Simulation summary

NaCl-type tin(II) selenide, (110) facet, 8.4 Å film by SCAN → calculated lowest direct band-gap energy E_dir 1.009 eV [experimental value: bulk SnSe (orthorhombic layered Pmcn, Pnma): smallest direct gap 1.05 eV (300 K, polarised white-light reflection/transmission)]
ordered Mg0.4Zn0.6O (R3m), sulfur atom occupying an oxygen lattice site (S_O) (site 2 of 5), 1 in 15 by GGA-PBE → substitution energy E_sub 2.21 eV
Bi3SbS6, neutral sulfur vacancy (V_S) (site 3 of 6) in a sheet, 30-atom cell by GGA-PBE → ionisation energy 5.19 eV
PtCu5 (C2/m), (100) facet, 12.9 Å film by r²SCAN → N(EF) 0.327 states/eV per atom
Bi3SbTe6 (P1) by r²SCAN+D3(BJ) → calculated widest DOS gap near the Fermi level EF 0.610 eV, calculated occupied-unoccupied gap 0.610 eV
Ti4Nb3Al9 (P4/mmm), vanadium atom occupying a titanium lattice site (site 3 of 3), 1 in 8 by r²SCAN → density of electronic states g(E) within roughly 0.4 eV on either side of the Fermi level 0.600 states/eV per atom
Mg2PtSi (P6_3/mmc), iron atom occupying a platinum lattice site (Fe_Pt), 1 in 8 by LDA → density of electronic states g(E) within roughly 0.4 eV on either side of the Fermi level 0.209 states/eV per atom
bismuth trisulfide (Bi2S3), 2D sheet by r²SCAN → electron affinity 4.30 eV